cubic calcium fluoride / MACE-MPA-0 (machine-learned potential) / V/N: 14.1 Å³ per atom [measured: volume 13.59 Å³/atom (298 K, diffraction)]
L12-ordered CoNi₃ / SevenNet-l3i5 (machine-learned potential) / bulk modulus: 240 GPa
alpha-PbO2-type tin dioxide / DFT-HSE06 / calculated Eg: 3.02 eV [measured: SnO2 (Pbcn): band gap 3.74 eV (film, optical transmission)]
Sr2BiTaO6 (Pmm2), at 8 GPa / vdW-DF2 (remark: doubtful: it relaxed to a cell whose proportions differ from the given one's by over 8%) / electron effective mass: 1.31 mₑ